Calculated properties

crystal  symmetry  theory  calculated band gap E$_{g}$ [eV]  experiment
Li6CoF8  Fm-3m  HSE06  5.03  -
BBe$_{2}$F$_{2}$KO$_{3}$  R$\bar{3}$c  HSE06  8.13  BBe2F2KO3 (R32): optical gap 8.43 eV (UV absorption edge)
CsF$_{6}$LiTi  Pbcn  HSE06  7.14  -
FeO$_{4}$Ta  Pna2$_{1}$  r2SCAN+U  2.75  -
AuGaTe3  P-1  HSE06  0.15  -
K2NaV5O14·5H2O  P-1  HSE06  3.74  -
Zr4GaGe  I422  r²SCAN  0.00  -
Ba$_{5}$Eu$_{8}$O$_{21}$Zn$_{4}$  I4/m  HSE06  3.06  -